Calculated properties

We ran MACE-MPA-0 (machine-learned potential) on Cu2SbTe [Amm2] and found that its lowest zone-centre optic mode frequency (negative when imaginary) is 63.40 cm-1.
We ran MACE-MPA-0 (machine-learned potential) on intermetallic TiIrCuGa [F-43m, No. 216] and found that its lowest zone-centre optic mode frequency (negative when imaginary) is 89.20 cm-1.
We ran PET-OMat-S (machine-learned potential) on In6NP2As3 [P3m1, No. 156] and found that its lowest zone-centre optic mode frequency (negative when imaginary) is 28.21 cm-1.
We ran PET-MAD-S 1.6 (machine-learned potential) on Rb2NaCaF6 [Fm-3m] and found that its volume is 17.3 A^3/atom.
When intermetallic ScLaInSn [F-43m, No. 216] is calculated with r2SCAN (remark: without LO-TO splitting), the top zone-centre optical mode is 135 cm-1.
We ran LDA on the cesium potassium chloride CsK2Cl3 [P-3m1, No. 164] and found that its volume is 31.5 A^3/atom.
We ran PET-MAD-S 1.6 (machine-learned potential) on BaSrCu2S2F2 [P4mm] (+1.2% shear strain between [110] and [001]) and found that its ΔE vs. the undeformed cell is 0.256 meV/atom and its shear component of the stress tensor is 0.428 GPa.
We ran SCAN+rVV10 on the tantalum niobium vanadium nitride Ta3NbV2N6 [P-6, No. 174] and found that its density of electronic states g(E) within roughly 0.4 eV on either side of the Fermi level is 0.223 states/eV per atom.
When intermetallic MoPd6Al [P4/mmm, No. 123] is calculated with HISS (remark: doubtful), the volume is 14.7 A^3/atom.
We ran PBEsol on B2 MnPd [Pm-3m, No. 221] (+1.2% isotropic strain within the (001) plane) (remark: not the ground state) and found that its volume is 14.4 A^3/atom. As measured, unstrained MnPd (Pm-3m) has a volume of 15.63 Å³/atom (diffraction).
When AsTaO4 [I41/a, No. 88] is calculated with HSE06, the computed lowest direct band-gap energy E_dir is 3.596 eV.
We ran HSE06 on MoPt2-type VNi2 (uniaxial [001] strain of +2%) and found that its computed bandgap is 0.00 eV.
We ran B3PW91 on Mg2GeO4 [Imma, No. 74] and found that its computed lowest direct band-gap energy E_dir is 5.195 eV. In the lab, Mg2GeO4 (spinel, Fd-3m) shows an optical gap of 5.1 eV (film, spectroscopic ellipsometry).
When Ag2CdSiS4 [I-42m, No. 121] is calculated with PET-OMat-S (machine-learned potential), the bulk modulus B_0 is 57 GPa.
When Sr3BeN2O [P4/mmm, No. 123] is calculated with mTASK, the computed lowest direct band-gap energy E_dir is 3.132 eV.
We ran SevenNet-0 (machine-learned potential) on BaSeCl [Immm, No. 71] (remark: doubtful: the cell is unstable against strain in DFT) and found that its bulk modulus B_0 is 25 GPa.
We ran r2SCAN on the strontium iridium aluminum silicide Sr2Ir2AlSi [P4mm, No. 99] (-1.5% isotropic strain within the (001) plane) (remark: without LO-TO splitting) and found that its top zone-centre optical mode is 374 cm-1.
When gamma-PbGe4O9 is calculated with DD-PBE0, the computed lowest direct band-gap energy E_dir is 6.324 eV.
We ran r2SCAN+D3(BJ)-ATM+SOC on delafossite LaCuO2 [R-3m] (-1.2% biaxial strain in the (0001) plane) and found that its computed lowest direct band-gap energy E_dir is 2.795 eV.
When the cesium scandium selenide CsScSe2 [C2/c, No. 15] is calculated with PBEsol, the heat of formation is -1.48 eV atom⁻¹.
We ran r2SCAN on Sn [C2/m, No. 12] (remark: without LO-TO splitting) and found that its top zone-centre optical mode is 201 cm-1. In the lab, Sn (β-Sn, I41/amd) shows a highest zone-centre phonon of 126.6 cm⁻¹ (Γ5 mode, zero-pressure value of fit to pressure data, Raman spectroscopy).
When the sodium rhodium telluride NaRhTe2 [R-3m, No. 166] is calculated with r2SCAN+D3(BJ)-ATM, the heat of formation is -0.67 eV atom⁻¹.
We ran PBE0 on wurtzite CdO and found that its computed lowest direct band-gap energy E_dir is 1.758 eV. Experimentally, CdO (rocksalt, Fm-3m) has a smallest direct gap of 2.3 eV (optical band gap).
We ran r2SCAN on ZnCd4S2Te3 [R3m] and found that its electron band mass is 0.12 mₑ.